* GaAlAsSb in R3m: MACE-MPA-0 (machine-learned potential) ΔH<sub>f</sub> -0.24 eV per atom
* Fe<sub>13</sub>Sn<sub>3</sub> in Pm-3m: SevenNet-0 (machine-learned potential) ΔH<sub>f</sub> 0.04 eV per atom
* TaSi<sub>3</sub>C<sub>2</sub>Ge<sub>2</sub> in P3m1: DFT (LDA) (remark: doubtful: it includes the strain energy of another functional's geometry) ΔH<sub>f</sub> 0.16 eV per atom
* BaGeO3 in R32: PBE+D3 (remark: doubtful: it includes the strain energy of another functional's geometry) ΔH<sub>f</sub> -1.88 eV per atom
* Au<sub>3</sub>PdSn<sub>4</sub> in P-3m1: DFT-PBE (remark: doubtful: it includes the strain energy of another functional's geometry) ΔH<sub>f</sub> -0.25 eV per atom
* KLaBiTaO6 in P4mm: DFT (LDA) (remark: doubtful: it includes the strain energy of another functional's geometry) ΔH<sub>f</sub> -2.73 eV per atom
* Cu2FeSnS4 in Fmm2: DFT-PBEsol ΔH<sub>f</sub> -0.36 eV per atom; vs expt.: Cu2FeSnS4 (I-42m): formation enthalpy = -417.3 kJ/mol (298.15 K, calorimetry of reaction from binary sulfides)
* PbMnCl6 in Pmma: DFT (LDA) (remark: doubtful: it includes the strain energy of another functional's geometry) ΔH<sub>f</sub> -0.85 eV per atom